Computed values

1. normal spinel Mg2SnO4 (space group Fd-3m): r2SCAN meta-GGA volume 11.2 Å³ per atom
2. BaPd2Sb2 (space group P4/mmm), +2% biaxial strain in the (001) plane: DFT (PBEsol) strain normal to the (001) plane -1.535 %
3. Heusler VMn2Al (space group Fm-3m): DFT (PBEsol) (remark: doubtful) net moment 0.49 μB per atom [measured: saturation moment per atom 0.455 μB (L2_1)]
4. zircon-type lutetium orthovanadate (space group I4_1/amd): DFT (PBE) theoretical band gap 2.90 eV [measured: optical gap 3.76 eV (at an unstated temperature, by optical absorption, on a single crystal)]
5. InScN2 (space group P4/mmm): DFT (PBE) mean electron mass 0.09 electron masses
6. TaTi2Si6 (space group C222), in the TaTi2Al6 lattice: DFT (PBEsol) theoretical band gap 0.00 eV
7. Mn3Ge (space group Pm-3m): DFT (PBEsol) density 8.500 g/cm³, mean distance to the nearest neighbour 2.541 Å, lattice constant a 3.593 Å, mean distance from the Mn site to its 12 nearest neighbours 2.541 Å
8. ScIn2GaO6 (space group R-3), ordered R-3 structure with 100% unlike-atom pairs: SevenNet-0+D3(BJ) (machine-learned potential) energy of formation -2.20 eV per atom
9. HgZnS2 (space group Cm): PBE0@PBE theoretical smallest direct gap 2.127 eV
10. In2GaAlP4 (space group P-4m2), biaxial ε∥ = -1%, (001) plane: r2SCAN meta-GGA lattice constant a 3.967 Å, lattice constant c 11.52 Å, density 4.124 g/cm³, mean distance to the nearest neighbour 2.416 Å, shortest distance from P to its first shell of neighbours 2.377 Å, longest distance from P to its first shell of neighbours 2.529 Å
11. Ta2S5 (space group Pbam): DFT (PBE) theoretical smallest direct gap 0.561 eV
12. GdYGe2 (space group Amm2), biaxial ε∥ = -0.5%, (100) plane: DFT (PBEsol) lattice constant a 3.932 Å, lattice constant b 4.252 Å, lattice constant c 10.61 Å, density 7.328 g/cm³, mean distance to the nearest neighbour 2.798 Å, shortest distance from Gd to its first shell of neighbours 2.939 Å